At the r²SCAN level, ThIr3Ga2 (P6/mmm) shows a calculated density of 15.10 g/cm^3, an E_coh of 6.28 eV per atom and a DOS at E_F of 0.341 per eV per atom.
At the r²SCAN level, niobium iron silicide (NbFeSi) (Pnma) shows a calculated density of 7.06 g/cm^3, a decomposition energy (negative if stable) of -54 meV per atom, an E_coh of 5.82 eV per atom and a DOS at E_F of 0.59 per eV per atom.
At the r²SCAN level, GeSi₇ (P1) shows a calculated energy gap of 0.76 eV.
According to r²SCAN+rVV10, lead platinum oxide (Pb₂PtO₄) (Pbam) has a net spin moment of 0.00 μB per atom.
According to r²SCAN+rVV10, YVO3 (Pnma) has a calculated density of 5.60 g/cm^3, a decomposition energy (negative if stable) of -53 meV per atom and an E_coh of 6.93 eV per atom.
According to r²SCAN, the Rh-Cu compound RhCu₇ (Fm3̄m) has a cell volume per atom of 11.8 A^3/atom.
Experimentally, Mg2GeO4 (Fd-3m) has a volume of 10.01 Å³/atom (diffraction). At the a learned potential, at 300 K with vibrations, on a structure that the potential relaxed and DFT didn't level, γ-Mg₂GeO₄ shows a V(300 K) from an ML potential including phonons of 10.00 A^3/atom.
According to r²SCAN, DyCuAl (P-62m) has a bulk modulus K of 90 GPa.
According to HSE06+D3, BCl₃ (P6₃/m) has a net spin moment of 0.00 μB per atom.
At the diffusion Monte Carlo on cohesion (with LDA's fixed nodes) level, Sr₂SF₂ (P3̄m1) shows a DMC atomization energy per atom of 5.18 eV per atom.
At the r²SCAN+rVV10 level, thallium manganese tin telluride (Tl₂MnSnTe₄) (I4̄2m) shows a maximum local magnetic moment of 4.39 Bohr magnetons, a magnetization of 0.00 T and an energetic preference for ferromagnetism over the lowest-lying alternative ordering of -17 meV per magnetic atom.
According to r²SCAN, Zr₂SnC MAX phase has a net spin moment of 0.00 μB per atom.